Simulation summary

formula	space group	system	functional	remark	result	observed
CsCa4P2As	P4/mmm	-	DFT-PBEsol	-	atomic volume 34 Å³/atom	-
FeSi	Pm-3m	ε_biax = -1% in the (111) plane	DFT-r2SCAN	-	atomic volume 10 Å³/atom	-
WNbZrSnS8	P-1	-	DFT-r2SCAN	-	lowest q = 0 optical phonon frequency ν_opt (minus sign if imaginary) 48.30 1/cm	-
BaTa2As2O11	R-3m	ε_biax = -1.2% in the (11-20) plane	DFT-PBEsol	-	atomic volume 15 Å³/atom	-
MgAl2Se4	I-42m	-	r2SCAN+D3(BJ)	without LO-TO splitting	ω_max(Γ) 422 1/cm	-
SrZn2Al2	P4/mmm	-	DFT-HSE06	-	E_f -0.2 eV per atom	-
Fr2Cs2CuBr3	Cmmm	-	DFT-r2SCAN	-	electron effective mass m* 0.56 m_e	-
ordered In0.25Ga0.75As0.25Sb0.75	R3m	-	DFT-r2SCAN	-	unit-cell edge length a 4.333 Å; c-axis length 42.62 Å; ρ 5.494 g/cm^3; average distance from each atom to its closest neighbor 2.608 Å; min. As–1NN distance 2.461 Å; longest As–neighbour distance in the first coordination sphere 2.600 Å	-
LiAgS	Cmme	-	rSCAN	-	calculated bandgap energy 2.1 eV	-
Ta3Pd2	I4/mmm	ε_biax = -2% in the (001) plane	DFT-PBEsol	-	atomic volume 16 Å³/atom	-
Mg2CdSe2Te	Cmc21	-2% uniaxial strain along [100]	DFT-r2SCAN	without LO-TO splitting	ω_max(Γ) 291 1/cm	-
ScGaSe2O6F2	Pm	-	HSE06+BSE	-	ground-state direct-exciton binding energy 1.232 eV; photon energy of the first optically allowed exciton resonance 3.931 eV; n at 589 nm including e–h interaction 1.948	-
ordered In0.25Ga0.75P	Pm	-	DFT-PBEsol	-	lowest q = 0 optical phonon frequency ν_opt (minus sign if imaginary) 55.88 1/cm	-
Sr2ScNbO6	C2/m	shear strain of +1.2% between the [001] and [010] directions	DFT-r2SCAN	-	average distance from each atom to its closest neighbor 2.106 Å; min. O–1NN distance 1.986 Å; longest O–neighbour distance in the first coordination sphere 2.096 Å	-
InBPSb	R3m	-1.5% uniaxial strain along [0001]	DFT-PBEsol	-	calculated smallest direct gap 0.595 eV	-
Ba2CdTeO6	R-3	-	DFT-r2SCAN	-	calculated smallest direct gap 1.928 eV	Ba2CdTeO6 (I4/m): band gap = 3.3 eV (powder, diffuse reflectance)
Zn2Y	P6/mmm	-	DFT-PBEsol	-	E_f -0.4 eV per atom	Zn2Y (Imma): formation enthalpy = -143.8 kJ/mol (powder, 298 K, zinc vapour pressure by dew point)
La3In2Ga	P-3m1	uniaxial strain ε = +1.5% along [11-20]	PET-OMAD-S (machine-learned potential)	doubtful: this method may have relaxed the cell to another structure than the given one; without LO-TO splitting	ω_max(Γ) 135 1/cm	-
Ge3Sn4	R3m	-	DFT-PBEsol	without LO-TO splitting	ω_max(Γ) 247 1/cm	-
CaSnO3	R-3	-	rigid-ion Morse (force field)	without LO-TO splitting	ω_max(Γ) 736 1/cm	-
ordered Mg0.5Zn0.5S	Pmc21	-	rMS-RPBEl	-	atomic volume 22 Å³/atom	-
Sr2ZnO3	Immm	-	DFT (LDA)	-	B0 116 GPa	-
ZrTaSi	Fmmm	-	DFT-HSE06	doubtful: it includes the strain energy of another functional's geometry	energy relative to the P4/nmm phase 49.89 meV/atom	-
Ti3Fe	Immm	-	DFT-HSE06	-	E_f 0.1 eV per atom	-